Calculated properties

According to r²SCAN, ZnCN2 (I-42d) (-1.5% uniaxial strain along [110]) has a mean atomic volume of 12.9 Å^3/atom. In the lab, unstrained ZnCN2 (I-42d) shows a volume of 13.16 Å³/atom (293 K, diffraction).
According to WC, Ca$_2$MgF$_6$ (I4/mmm, No. 139) has a m$_e$* of 0.58 m_e.
According to GGA-PBEsol, Rb2PdS2 (Immm) (+1% uniaxial strain along [100], other dimensions held) has a static dielectric constant ε$_0$ of 9.5.
At the r²SCAN+SOC level, SnB (R3m) shows an electronic DOS in a window of about ±0.2 eV centered on the Fermi energy of 0.248 states/eV per atom and a mean Fermi velocity ⟨v$_F$⟩ of 10.90 10⁵ m/s.
At the MACE-MPA-0 (machine-learned potential) level, Cs2AgCl (R3m) shows a Hill shear modulus of 3.49 GPa, an E$_{Hill}$ of 9.13 GPa, a c$_{11}$ of 9.78 GPa, a c$_{12}$ of 5.12 GPa, a c$_{13}$ of 6.96 GPa and a c$_{33}$ of 18.73 GPa.
According to GGA-PBEsol, GeS$_2$ (Fdd2, No. 43) ([001], [010] shear strain component = +1.5%) has an E(ε) − E(0) of 0.111 meV/atom and a shear component of the stress tensor of 0.084 GPa.
At the GGA-PBEsol level, CdAgBi (P6$_3$mc, No. 186) shows a mean atomic volume of 24.8 Å^3/atom.
At the GGA-PBEsol level, Ta2WN3 (R32) shows a mean atomic volume of 10.4 Å^3/atom.
According to r²SCAN, Ni$_4$AgSb (C2/m, No. 12) has an E$_f$ of 0.11 eV atom⁻¹.
According to MACE-MPA-0 (machine-learned potential), LiIrSe2 (P-3m1) has a Hill shear modulus of 24.72 GPa, an E$_{Hill}$ of 62.61 GPa, a c$_{11}$ of 142.3 GPa, a c$_{12}$ of 60.33 GPa, a c$_{13}$ of 25.85 GPa and a c$_{33}$ of 29.73 GPa.
At the MS-B86bl level, GaSb$_3$As$_4$ (P$\bar{3}$m1, No. 164) shows an E$_f$ of 0.08 eV atom⁻¹.
According to EAM (force field), Ta$_3$Mo$_5$ (P4mm, No. 99) has a Hill shear modulus of 97.05 GPa, an E$_{Hill}$ of 255.3 GPa, a c$_{11}$ of 345.9 GPa, a c$_{12}$ of 169.2 GPa, a c$_{13}$ of 171.5 GPa and a c$_{33}$ of 354.8 GPa.
According to GGA-PBEsol, KMgPCl$_6$ (P312, No. 149) (remark: without LO-TO splitting) has an ω$_{max}$(Γ) of 371 cm-1.
According to GGA-PBEsol, GaAl$_4$PAs$_4$ (Imm2, No. 44) (external pressure of 6 GPa) (remark: doubtful) has a mean clamped-ion dielectric constant of 9.511 and a polarization-averaged long-wavelength refractive index of 3.084.
According to r²SCAN+rVV10, PbCdBr$_2$I$_2$ (C2/m, No. 12) has a calculated minimum direct band gap of 3.231 eV.
According to DFT-LDA, CsScS$_2$ (P6$_3$/mmc, No. 194) has a calculated E$_{gap}$ of 1.58 eV.
According to HISS, Si$_9$C (R3m, No. 160) (remark: doubtful) has a calculated E$_{gap}$ of 0.40 eV.
According to r²SCAN+D3(BJ)-ATM, HfTa2Nb3C6 (P4/mmm) has an E$_f$ of -0.80 eV atom⁻¹.
According to MS0, La$_2$GaNiB$_2$N$_2$ (P$\bar{4}$m2, No. 115) has a mean atomic volume of 13.5 Å^3/atom.
At the PET-OMat-S (machine-learned potential) level, Ca$_4$As$_2$HI (R$\bar{3}$m, No. 166) shows a K$_0$ of 29 GPa.
According to GGA-PBEsol, BaMnGe (P4/nmm, No. 129) (external pressure of 4 GPa) has a (V − V$_0$)/V$_0$ of -21.70 %.
At the HSE level, Zr3Ag (Pm-3n) (on the lattice of Zr3Zn) shows a calculated E$_{gap}$ of 0.00 eV.
At the GGA-PBEsol level, Al3InSnO8 (Cm) shows a mean atomic volume of 11.7 Å^3/atom.
According to DFT-LDA, TaTiMoP$_3$ (R3, No. 146) (remark: doubtful: it includes the strain energy of another functional's geometry) has an E$_f$ of -1.02 eV atom⁻¹.
At the r²SCAN0 level, MnS (I$\bar{4}$m2, No. 119) shows a calculated E$_{gap}$ of 4.52 eV.
According to r²SCAN, Sr$_3$GeO (Imma, No. 74) has a m$_e$* of 0.14 m_e.
According to r²SCAN+rVV10, Cr$_5$S$_4$ (I4/m, No. 87) (remark: not the ground state; doubtful) has an E$_f$ of -0.58 eV atom⁻¹.
According to GGA-PBEsol, YIn$_3$GaN$_5$ (R3m, No. 160) (remark: without LO-TO splitting) has an ω$_{max}$(Γ) of 652 cm-1.
According to TASK, Ag$_2$HgSiTe$_4$ (Pmn2$_1$, No. 31) has a direction-averaged hole mass m$_h$ (harmonic mean) of 0.254 m_e.
According to PET-MAD-S 1.6 (machine-learned potential), ScPt2Zn (I4/mmm) has a K$_0$ of 160 GPa.
According to PET-OMat-S (machine-learned potential), PtCuSbS2 (Cmc21) has a mean atomic volume of 19.5 Å^3/atom.
At the MACE-MPA-0 (machine-learned potential) level, Li$_2$AgBiS$_4$ (I$\bar{4}$2m, No. 121) shows a c$_{44}$ of 13.55 GPa, a Hill-averaged Poisson ratio of 0.386, a longitudinal wave speed c$_L$ in a polycrystal of 3.258 km/s, an isotropic aggregate V$_S$ of 1.404 km/s and a Debye temperature Θ$_D$ from the average sound velocity of 165.3 K.